{"compound": "K2Li4S3", "space_group": "I4/mmm", "method": "r²SCAN", "ρ [g/cm³]": 1.92, "cohesion energy [eV/atom]": 3.32}
{"compound": "ordered W0.5Mo0.5PO4", "space_group": "Cm, monoclinic", "method": "r²SCAN", "ρ [g/cm³]": 5.89, "ΔE vs. competing phases [meV per atom]": 143, "cohesion energy [eV/atom]": 5.64}
{"compound": "WNiRbCl6", "space_group": "P312, trigonal", "method": "r²SCAN+U+rVV10", "remark": "the magnetic order is undecided", "largest local moment [μB]": 1.92, "net magnetization [T]": 0.05, "energy change from FM to the most stable non-FM ordering [meV per magnetic atom]": -19}
{"compound": "Mn3V2O8", "space_group": "R-3m", "method": "r²SCAN+U", "computed energy band gap [eV]": 2.07}
{"compound": "Sr2NiWO6 (strontium nickel tungstate)", "space_group": "P2, monoclinic", "system": "double counting: following, kelvin: 600", "method": "PBEsol+DMFT at 600 K, paramagnetic", "Eg (DMFT, paramagnetic) [eV]": 2.2, "max. long-lived local moment mz (DMFT, PM phase) [μB]": 1.8, "largest unscreened (instantaneous) local moment along one axis within DMFT [μB]": 1.89, "experiment": "Sr2NiWO6 (I4/m): band gap = 3.3 eV (powder, UV-vis diffuse reflectance)"}
{"compound": "BiSrLi", "space_group": "Pnma, orthorhombic", "method": "HSEsol", "computed minimum direct band gap [eV]": 1.01, "ρ [g/cm³]": 5.99, "ΔE vs. competing phases [meV per atom]": -83}
{"compound": "GaPtFe2", "space_group": "P4/mmm, tetragonal", "system": "double counting: fixed, kelvin: 600", "method": "PBEsol+DMFT at 600 K with a fixed double counting", "percentage of magnetic-ion-derived states at the poorer edge of the DMFT gap Eg, reported as 0 if Eg is zero or set by a wide band [%]": 0.0, "mean persistent Fe moment (DMFT) [μB]": 2.3}
{"compound": "GaPd2Th", "space_group": "Pnma, orthorhombic", "method": "r²SCAN", "total magnetic moment per atom [μB per atom]": 0.00}
{"compound": "CoBeSi", "space_group": "Cmcm", "method": "r²SCAN", "enthalpy of formation [eV/atom]": -0.29}
{"compound": "LaRhN", "space_group": "P42/mmc", "system": "element: H", "method": "r²SCAN", "average binding energy of inserted H [eV]": 0.38}
{"compound": "Ba4Cu2Sc2O9", "space_group": "Fmmm", "method": "r²SCAN", "total magnetic moment per atom [μB per atom]": 0.00}
{"compound": "half-Heusler BiPtLu", "space_group": "F-43m, cubic", "method": "r²SCAN", "incompressibility [GPa]": 104}
{"compound": "CaU2N4", "space_group": "R-3m", "method": "r²SCAN", "enthalpy of formation [eV/atom]": -1.44}
{"compound": "Fe(OH)3 (iron(III) hydroxide)", "space_group": "Cc, monoclinic", "method": "r²SCAN+U+rVV10", "volume [A^3/atom]": 7.4}
{"compound": "monoclinic iron orthoniobate", "space_group": "P2/c, monoclinic", "method": "PBE", "largest local moment [μB]": 3.68, "net magnetization [T]": 0.00, "energy change from FM to the most stable non-FM ordering [meV per magnetic atom]": -60}
{"compound": "ThI2Br2", "space_group": "I4_1md, tetragonal", "method": "r²SCAN+rVV10", "ρ [g/cm³]": 5.90, "ΔE vs. competing phases [meV per atom]": 44, "cohesion energy [eV/atom]": 4.09}
{"compound": "CaO6H4", "space_group": "P-1, triclinic", "system": "spin polarization neglected", "method": "r²SCAN", "computed energy band gap [eV]": 3.76}
{"compound": "Sc4Os7As6", "space_group": "Im-3m", "method": "r²SCAN", "volume [A^3/atom]": 15.8}
{"compound": "Cs3KV2O6F2", "space_group": "P-3m1", "method": "r²SCAN+rVV10", "volume [A^3/atom]": 20.2}
{"compound": "ThCr2Si2-type Ir2HoSi2", "method": "PBE", "incompressibility [GPa]": 180}
{"compound": "MoOCl4 (molybdenum(VI) tetrachloride oxide)", "space_group": "I4, tetragonal", "method": "r²SCAN+rVV10", "enthalpy of formation [eV/atom]": -1.32, "experiment": "MoOCl4 (phase not stated): formation enthalpy = -153 kcal/mol (298 K)"}
{"compound": "SnCo4Fe5", "space_group": "R-3m, rhombohedral", "method": "r²SCAN", "ρ [g/cm³]": 8.46, "ΔE vs. competing phases [meV per atom]": 163, "cohesion energy [eV/atom]": 4.57, "N(EF) [per eV per atom]": 0.66}
{"compound": "PbSiO3 (lead metasilicate)", "space_group": "I-4, tetragonal", "method": "r²SCAN", "enthalpy of formation [eV/atom]": -2.27, "experiment": "PbSiO3 (alamosite, P2/c): formation enthalpy = -273.83 kcal/mol"}
{"compound": "Nb13Sb3", "space_group": "Fm-3, cubic", "method": "PBE", "enthalpy of formation [eV/atom]": -0.21}
{"compound": "Ca4FeO5", "space_group": "C2/m", "system": "element: Fe", "method": "PBEsol+U+V (U and V by linear response)", "highest PBEsol+U+V on-site magnetic moment [μB]": 3.46}
{"compound": "FeMnAs", "space_group": "P4/nmm, tetragonal", "method": "PBE", "enthalpy of formation [eV/atom]": -0.16}
{"compound": "YMgCu4", "space_group": "F-43m", "method": "r²SCAN", "ρ [g/cm³]": 6.62, "ΔE vs. competing phases [meV per atom]": -33, "cohesion energy [eV/atom]": 3.79, "N(EF) [per eV per atom]": 0.39}
{"compound": "BePbSiO4", "space_group": "P1, triclinic", "method": "PBE", "ρ [g/cm³]": 5.54, "ΔE vs. competing phases [meV per atom]": 10, "cohesion energy [eV/atom]": 5.71}
{"compound": "Cd2Mg2YLu3", "space_group": "P-4m2, tetragonal", "method": "r²SCAN", "volume [A^3/atom]": 25.3}
{"compound": "Sr2ZnWO6 (strontium zinc tungstate)", "space_group": "C2/m, monoclinic", "method": "HSEsol", "computed minimum direct band gap [eV]": 4.80, "ρ [g/cm³]": 7.11, "ΔE vs. competing phases [meV per atom]": -12}
{"compound": "BaTiS3 (barium titanium sulfide)", "space_group": "Cmc2_1, orthorhombic", "method": "r²SCAN+rVV10", "enthalpy of formation [eV/atom]": -1.98}
{"compound": "GaTiOs2", "space_group": "Fm-3m, cubic", "method": "r²SCAN", "ρ [g/cm³]": 14.59, "ΔE vs. competing phases [meV per atom]": 58, "cohesion energy [eV/atom]": 6.38, "N(EF) [per eV per atom]": 0.48}